{"compound": "dhcp Al", "system": "+1% biaxial strain in the (0001) plane", "method": "revPBE", "mean density of states in a window of roughly ±0.2 eV centred on E_F [states/eV per atom]": 0.417, "Fermi velocity averaged over the Fermi surface [10⁵ m/s]": 12.89}
{"compound": "stannite-type Cu2MnSnS4", "system": "+2.25% biaxial strain in the (001) plane, other dimensions held", "experimental value": "unstrained Cu2MnSnS4 (I-42m): ordered moment = 4.28 μB (single crystal, for Mn, 2 K, single-crystal neutron diffraction)", "method": "PBEsol", "mean density of states in a window of roughly ±0.2 eV centred on E_F [states/eV per atom]": 0.141, "spin polarization P close to the Fermi level [%]": 18.70, "maximum spin magnetic moment on a single atom [μ_B]": 3.978, "E_strain [meV atom⁻¹]": 9.167, "mean in-plane stress σ_∥ (positive = tensile) [GPa]": 3.343}
{"compound": "orthorhombic Ti2HfCN2", "space_group": "Imm2, orthorhombic", "method": "PBEsol", "mean density of states in a window of roughly ±0.2 eV centred on E_F [states/eV per atom]": 0.359}
{"compound": "orthorhombic NbW2Mo3 intermetallic", "space_group": "Cmm2, orthorhombic", "system": "-1.5% biaxial strain in the (010) plane", "method": "PBE", "mean density of states in a window of roughly ±0.2 eV centred on E_F [states/eV per atom]": 0.491, "E_strain [meV atom⁻¹]": 11.19, "mean in-plane stress σ_∥ (positive = tensile) [GPa]": -7.291}
{"compound": "hexagonal niobium boride (NbB2)", "space_group": "P6/mmm, hexagonal", "system": "on the lattice of ZrB2", "method": "TPSS", "mean density of states in a window of roughly ±0.2 eV centred on E_F [states/eV per atom]": 0.424, "Fermi velocity averaged over the Fermi surface [10⁵ m/s]": 7.180}
{"compound": "VPtSSe3", "space_group": "P3m1", "system": "-0.8% biaxial strain in the (0001) plane", "method": "PBE+D3(BJ)", "mean density of states in a window of roughly ±0.2 eV centred on E_F [states/eV per atom]": 0.376, "spin polarization P close to the Fermi level [%]": 68.16, "maximum spin magnetic moment on a single atom [μ_B]": 1.239, "E_strain [meV atom⁻¹]": 1.150, "mean in-plane stress σ_∥ (positive = tensile) [GPa]": -1.160}
{"compound": "L12 Fe3Ni", "system": "-3.6% biaxial strain in the (111) plane", "method": "PBE", "mean density of states in a window of roughly ±0.2 eV centred on E_F [states/eV per atom]": 1.444, "spin polarization P close to the Fermi level [%]": 29.99, "maximum spin magnetic moment on a single atom [μ_B]": 1.578}
{"compound": "rhombohedral tin silicide (Sn3Si7)", "space_group": "R3m, rhombohedral", "method": "TPSS", "mean density of states in a window of roughly ±0.2 eV centred on E_F [states/eV per atom]": 0.051}
{"compound": "hexagonal zirconium titanium vanadium nitride (ZrTiVN)", "space_group": "P-6m2, hexagonal", "system": "-3% biaxial strain in the (0001) plane, other dimensions held", "method": "PBEsol", "mean density of states in a window of roughly ±0.2 eV centred on E_F [states/eV per atom]": 1.012, "E_strain [meV atom⁻¹]": 34.89, "mean in-plane stress σ_∥ (positive = tensile) [GPa]": -14.14}
{"compound": "cubic manganese aluminum carbide (Mn3AlC)", "space_group": "Pm-3m, cubic", "system": "-1.6% uniaxial strain along [110]", "experimental value": "unstrained Mn3AlC (perovskite type, Pm-3m): ordered moment = 1.25 μB (for Mn)", "method": "PBEsol", "mean density of states in a window of roughly ±0.2 eV centred on E_F [states/eV per atom]": 0.769, "spin polarization P close to the Fermi level [%]": -40.91, "maximum spin magnetic moment on a single atom [μ_B]": 1.328}
{"compound": "hexagonal zirconium carbide (Zr3C2)", "space_group": "P63/mmc, hexagonal", "method": "LDA", "mean density of states in a window of roughly ±0.2 eV centred on E_F [states/eV per atom]": 0.255}
{"compound": "trigonal GaBNAs", "space_group": "P3m1, trigonal", "system": "at 1.5 GPa", "method": "rev-vdW-DF2", "mean density of states in a window of roughly ±0.2 eV centred on E_F [states/eV per atom]": 0.211}
{"compound": "monoclinic Zr2NbV2Re intermetallic", "space_group": "C2/m, monoclinic", "system": "-3% biaxial strain in the (010) plane", "method": "PBE", "mean density of states in a window of roughly ±0.2 eV centred on E_F [states/eV per atom]": 1.087, "E_strain [meV atom⁻¹]": 25.59, "mean in-plane stress σ_∥ (positive = tensile) [GPa]": -8.126}
{"compound": "Ru3Co2Al5", "space_group": "P2/m", "system": "+1.5% uniaxial strain along [100]", "method": "PBE", "mean density of states in a window of roughly ±0.2 eV centred on E_F [states/eV per atom]": 0.621, "E_strain [meV atom⁻¹]": 2.183, "longitudinal stress in uniaxial tension (+) or compression (−) [GPa]": 3.763}
{"compound": "orthorhombic vanadium tungsten nitride (VWN2)", "space_group": "Amm2, orthorhombic", "system": "+3% uniaxial strain along [001], other dimensions held", "method": "PBEsol", "mean density of states in a window of roughly ±0.2 eV centred on E_F [states/eV per atom]": 0.513, "E_strain [meV atom⁻¹]": 16.79, "longitudinal stress in uniaxial tension (+) or compression (−) [GPa]": 19.14}
{"compound": "monoclinic Hf4Si3Ge", "space_group": "P2/m, monoclinic", "method": "PBE", "mean density of states in a window of roughly ±0.2 eV centred on E_F [states/eV per atom]": 0.451}
{"compound": "rhombohedral titanium chromium selenide (TiCrSe3)", "space_group": "R3c, rhombohedral", "method": "LDA", "mean density of states in a window of roughly ±0.2 eV centred on E_F [states/eV per atom]": 0.634, "spin polarization P close to the Fermi level [%]": -34.13, "maximum spin magnetic moment on a single atom [μ_B]": 2.410}
{"compound": "trigonal tantalum niobium phosphide (TaNbP2)", "space_group": "P3m1, trigonal", "method": "revPBE", "remark": "doubtful", "mean density of states in a window of roughly ±0.2 eV centred on E_F [states/eV per atom]": 0.422}
{"compound": "orthorhombic NbMo intermetallic", "space_group": "Cmmm, orthorhombic", "method": "PBE", "mean density of states in a window of roughly ±0.2 eV centred on E_F [states/eV per atom]": 0.631, "Fermi velocity averaged over the Fermi surface [10⁵ m/s]": 7.461}
{"compound": "Heusler AuCuZn2", "space_group": "Fm-3m, cubic", "method": "PW91", "mean density of states in a window of roughly ±0.2 eV centred on E_F [states/eV per atom]": 0.247, "Fermi velocity averaged over the Fermi surface [10⁵ m/s]": 13.60}
{"compound": "HfZrN2", "space_group": "C2/m", "system": "+1.2% shear strain between [100] and [010]", "method": "PBE", "mean density of states in a window of roughly ±0.2 eV centred on E_F [states/eV per atom]": 0.253, "E_strain [meV atom⁻¹]": 0.701, "shear stress component [GPa]": 1.575}
{"compound": "HfMoN2", "space_group": "P-6m2", "method": "r2SCAN", "mean density of states in a window of roughly ±0.2 eV centred on E_F [states/eV per atom]": 0.385, "Fermi velocity averaged over the Fermi surface [10⁵ m/s]": 4.673}
{"compound": "orthorhombic FePtPdNi intermetallic", "space_group": "Pmmm, orthorhombic", "method": "PBEsol", "mean density of states in a window of roughly ±0.2 eV centred on E_F [states/eV per atom]": 0.825, "Fermi velocity averaged over the Fermi surface [10⁵ m/s]": 3.055, "spin polarization P close to the Fermi level [%]": -57.04, "maximum spin magnetic moment on a single atom [μ_B]": 3.278}
{"compound": "rhombohedral GaAlNAs", "space_group": "R3m, rhombohedral", "system": "-0.5% uniaxial strain along [0001]", "method": "PBE+D3(BJ)", "mean density of states in a window of roughly ±0.2 eV centred on E_F [states/eV per atom]": 0.147}
{"compound": "rock-salt ZrN", "space_group": "Fm-3m, cubic", "method": "LDA", "mean density of states in a window of roughly ±0.2 eV centred on E_F [states/eV per atom]": 0.330, "Fermi velocity averaged over the Fermi surface [10⁵ m/s]": 10.28}
{"compound": "tetragonal Cd2Sn2Se3S", "space_group": "I4/mmm, tetragonal", "system": "at 1 GPa", "method": "r2SCAN+rVV10", "mean density of states in a window of roughly ±0.2 eV centred on E_F [states/eV per atom]": 0.162}
{"compound": "NiAs-type NiTe", "space_group": "P63/mmc", "system": "-0.5% biaxial strain in the (0001) plane", "method": "PBEsol", "mean density of states in a window of roughly ±0.2 eV centred on E_F [states/eV per atom]": 0.590, "Fermi velocity averaged over the Fermi surface [10⁵ m/s]": 4.954, "E_strain [meV atom⁻¹]": 0.558, "mean in-plane stress σ_∥ (positive = tensile) [GPa]": -1.044}
{"compound": "tetragonal IrPtAl2 intermetallic", "space_group": "P4/mmm, tetragonal", "method": "LDA (VWN)", "mean density of states in a window of roughly ±0.2 eV centred on E_F [states/eV per atom]": 0.394, "Fermi velocity averaged over the Fermi surface [10⁵ m/s]": 5.447}
{"compound": "orthorhombic TaNbAsP", "space_group": "Imm2, orthorhombic", "system": "+3% uniaxial strain along [100]", "method": "PBEsol", "remark": "doubtful: the k-mesh, or the interpolation on it, may be too coarse", "mean density of states in a window of roughly ±0.2 eV centred on E_F [states/eV per atom]": 0.161, "Fermi velocity averaged over the Fermi surface [10⁵ m/s]": 3.183}
{"compound": "D022-TiGa3", "system": "+0.8% biaxial strain in the (100) plane", "method": "LDA", "mean density of states in a window of roughly ±0.2 eV centred on E_F [states/eV per atom]": 0.355, "Fermi velocity averaged over the Fermi surface [10⁵ m/s]": 5.556}
{"compound": "Mo2ZrCN2", "space_group": "I4/mmm", "method": "PBEsol", "mean density of states in a window of roughly ±0.2 eV centred on E_F [states/eV per atom]": 0.551, "Drude ħω_p (rms average over x, y and z) [eV]": 5.383, "ħω_p,ab [eV]": 6.013, "c-axis Drude plasma frequency [eV]": 3.823, "orientationally averaged ρλ figure of merit [10⁻¹⁶ Ω m²]": 8.405, "in-plane ρ_0 × λ (⊥ c) [10⁻¹⁶ Ω m²]": 7.303}
{"compound": "tetragonal Cu2NF", "space_group": "P-4m2, tetragonal", "system": "at 15 GPa", "method": "PBE+D3(BJ)", "mean density of states in a window of roughly ±0.2 eV centred on E_F [states/eV per atom]": 0.291, "Fermi velocity averaged over the Fermi surface [10⁵ m/s]": 3.768}